With hybrid DFT (HSE06), we obtain for tetragonal AsGeNi5 (space group P4/mmm, #123) a theoretical electronic band gap of 0.00 eV. With DFT (r2SCAN), we obtain for orthorhombic Co2Ni3W2 (space group Cmmm, #65) (FM configuration) a theoretical electronic band gap of 0.00 eV. Calculations on tetragonal Pt4Te (space group P-42_1c, #114) with MS-PBEl yield a theoretical electronic band gap of 0.00 eV. With DD-r²SCANH, we obtain for monoclinic PtS6Sn2 (space group C2/m, #12) (-0.5% biaxial strain parallel to (001)) a theoretical electronic band gap of 2.38 eV. With rev-vdW-DF2, we obtain for monoclinic Al2GaTe3 (space group C2/m, #12) a theoretical electronic band gap of 1.18 eV. Calculations on tetragonal Al2SSe2 (space group I4_1md, #109) (-2.4% strain applied along the [110] axis) with hybrid DFT (HSE06) yield a theoretical electronic band gap of 3.59 eV. With SG4, we obtain for orthorhombic AlCuSe2 (space group Pmn2_1, #31) a theoretical electronic band gap of 0.00 eV. As measured, AlCuSe2 (I-42d) has a band gap of 2.67 eV (direct). Calculations on trigonal Hf2S2Se4Ta (space group P3m1, #156) with rev-vdW-DF2 yield a theoretical electronic band gap of 0.00 eV. With DFT (PBEsol), we obtain for monoclinic P5Y (space group P2_1/m, #11) (uniaxial [100] strain of +3%, laterally clamped) (remark: doubtful: the gap is so narrow that the bands may be crossed or inverted) a theoretical electronic band gap of 0.03 eV. Calculations on orthorhombic ordered SrCaSi0.5Ge0.5 (space group Imma, #74) with DFT (r2SCAN) yield a theoretical electronic band gap of 0.65 eV. Calculations on tetragonal Mn4Nb5Ru (space group P4/mmm, #123) with PBEsol+DMFT yield a theoretical electronic band gap of 0.00 eV. Calculations on rhombohedral AlAsGa6P6 (space group R3m, #160) with hybrid DFT (HSE06) yield a theoretical electronic band gap of 2.01 eV. Calculations on Am2O2BrCl (space group P4mm) (+3% biaxial strain in the (100) plane) with mBEEF (remark: doubtful) yield a theoretical electronic band gap of 0.00 eV. Calculations on Hf9Co11 (space group I4/m) with DFT (r2SCAN) yield a theoretical electronic band gap of 0.00 eV. Calculations on tetragonal La3LuMg4 (space group P4/mmm, #123) (+2.25% biaxial strain parallel to (001)) with rev-vdW-DF2 yield a theoretical electronic band gap of 0.00 eV. With AK13, we obtain for monoclinic PbSe2Sn (space group P2_1/m, #11) (fixed PbSnS2 cell) a theoretical electronic band gap of 0.59 eV. Calculations on hexagonal Pd2Sn3 (space group P6_3/mmc, #194) with hybrid DFT (HSE06) yield a theoretical electronic band gap of 0.00 eV. Calculations on γ-TiAl (space group P4/mmm) (-0.5% uniaxial strain along [001]) with hybrid DFT (HSE06) yield a theoretical electronic band gap of 0.00 eV. Measurements on unstrained TiAl (phase not stated) find a band gap of 0 eV (metallic, no gap). Calculations on hexagonal Ni2SbZr (space group P6_3/mmc, #194) with hybrid DFT (HSE06) yield a theoretical electronic band gap of 0.00 eV. Calculations on cubic AuNi (space group Pm-3m, #221) with DFT (LDA) yield a theoretical electronic band gap of 0.00 eV. With DFT (LDA), we obtain for tetragonal Cs3FO4 (space group I4/mmm, #139) a theoretical electronic band gap of 0.00 eV. Calculations on orthorhombic MnO2 (space group Pnnm, #58) (+0.5% biaxial strain parallel to (001)) with DFT (PBEsol) yield a theoretical electronic band gap of 0.00 eV. Experimentally, unstrained MnO2 (P42/mnm) has a band gap of 0.26 eV (powder). Calculations on monoclinic InSbSe4 (space group P2/c, #13) with rVV10 yield a theoretical electronic band gap of 0.00 eV. Calculations on tetragonal O8SiWY2 (space group I-4, #82) with RS-DDH yield a theoretical electronic band gap of 4.99 eV. Calculations on orthorhombic Se7TaY3 (space group Cmcm, #63) with hybrid DFT (HSE06) yield a theoretical electronic band gap of 1.10 eV. Calculations on tetragonal CuPt5Si (space group P4/mmm, #123) with HISS+SOC yield a theoretical electronic band gap of 0.00 eV. With HSE06+D3(BJ), we obtain for triclinic C20H10N4S2 (space group P-1, #2) (at p = 3 GPa) a theoretical electronic band gap of 0.96 eV. With r²SCAN+D4, we obtain for tetragonal Cu2In2O2SSe (space group P4mm, #99) a theoretical electronic band gap of 0.00 eV. Calculations on tetragonal AgFePd2 (space group P4/mmm, #123) with r²SCAN+rVV10 (remark: doubtful: it relaxed to a cell whose proportions differ from the given one's by over 8%) yield a theoretical electronic band gap of 0.00 eV. With hybrid DFT (HSE06), we obtain for monoclinic CoNi (space group C2/m, #12) a theoretical electronic band gap of 0.00 eV. Calculations on BaSiO3 (space group P212121) (-3.6% biaxial strain in the (100) plane, other dimensions held) with hybrid DFT (HSE06) yield a theoretical electronic band gap of 6.68 eV. With r²SCAN0, we obtain for Sb2Se3 (space group P-3m1) a theoretical electronic band gap of 1.10 eV. In the lab, Sb2Se3 (orthorhombic, Pnma) shows a band gap of 1.2 eV.